* In2PAs (space group Pmn21): HSE calculated smallest direct gap 0.907 eV
* TiPBr (space group P3m1), -1.5% biaxial strain in the (0001) plane: LDA calculated smallest direct gap 1.112 eV
* MgZn5O6 (space group P3m1): HSE06@PBE calculated smallest direct gap 2.812 eV
* ordered Si0.5Ge0.5 (space group No. 40), +1.6% uniaxial strain along [100], other dimensions held: PBE0 calculated smallest direct gap 1.692 eV
* indium arsenate (space group No. 152): HSE03 calculated smallest direct gap 4.058 eV
* In2GeSiO7 (space group No. 8): HSE06@PBE calculated smallest direct gap 4.349 eV
* MoSSe (space group P-6m2): r2SCAN+rVV10 calculated smallest direct gap 0.981 eV
* Ge5SiP6, atomically thin sheet: HSE06+D3(BJ) calculated smallest direct gap 2.572 eV
* ZnPbTe2 (space group No. 115): GGA-PBE calculated smallest direct gap 1.315 eV
* potassium iodide (space group No. 221): HSEsol calculated smallest direct gap 4.464 eV; vs measured: KI (B1 (NaCl-type), Fm-3m): band gap = 6.2 eV
* Cu2CsBr3 (space group No. 63): PBE0+D4 calculated smallest direct gap 4.064 eV; vs measured: optical gap = 3.89 eV (powder, photoluminescence excitation peak at room temperature)
* IGZO (space group No. 160), -4.5% uniaxial strain along [0001]: LDA calculated smallest direct gap 1.456 eV; vs measured: unstrained InGaZnO4 (R-3m): band gap = 3.27 eV (powder, optical gap)
* ordered Ga0.5Al0.5N (space group No. 156): GGA-PBE calculated smallest direct gap 2.604 eV
* ordered WS1.5Se0.5, atomically thin sheet: HSEsol calculated smallest direct gap 2.369 eV
* Pb2NaCsBr6 (space group No. 123), at 1 GPa: PBEsol+D3(BJ) calculated smallest direct gap 1.293 eV
* B2NP (space group No. 156): GFN1-xTB (tight binding) calculated smallest direct gap 1.178 eV